Sr2Ca3Pd2 [P-1] by r2SCAN -> mean atomic volume 32.7 Å3/atom
MgSnGe2O6 [C2/c] by r2SCAN+rVV10 -> mean atomic volume 14.0 Å3/atom
MgAl2GeN4 [I-42m] by PET-OMat-S (machine-learned potential) -> mean atomic volume 11.3 Å3/atom
CaPtP [P213] by PET-OMat-S (machine-learned potential) -> mean atomic volume 20.4 Å3/atom
FeCoPt4Ni2 [I4/mmm] by EAM (force field) -> mean atomic volume 12.7 Å3/atom
Pt2AuCu3Pd2 [Fmmm] by EAM (force field) -> mean atomic volume 13.8 Å3/atom
Fe2Co3Pd2 [C2/m] by PET-OMat-S (machine-learned potential) -> mean atomic volume 12.5 Å3/atom
TbIr2B2 [Fddd] by MACE-MPA-0 (machine-learned potential) -> mean atomic volume 14.8 Å3/atom
Sc2Rh4ZnCd [P4/mmm] by PET-MAD-S 1.6 (machine-learned potential) -> mean atomic volume 15.5 Å3/atom
rock-salt CsCl [Fm-3m] by PBEsol -> mean atomic volume 40.9 Å3/atom; vs lab value: volume 43.24 Å³/atom (diffraction)
GdVO3 [Pnma] by MACE-MPA-0 (machine-learned potential) (remark: not the ground state) -> mean atomic volume 11.9 Å3/atom
Ca3Bi2Sb [P63/mcm] by PBEsol -> mean atomic volume 33.0 Å3/atom
AuGaGeSe4 [C2] by r2SCAN -> mean atomic volume 25.0 Å3/atom
Ta3NbRu2 [Amm2] by r2SCAN -> mean atomic volume 16.5 Å3/atom
Hf2TiSnTe8 [P2/m] by r2SCAN+D3(BJ) -> mean atomic volume 30.6 Å3/atom
MgY2Te4 [C2/m] by r2SCAN -> mean atomic volume 32.6 Å3/atom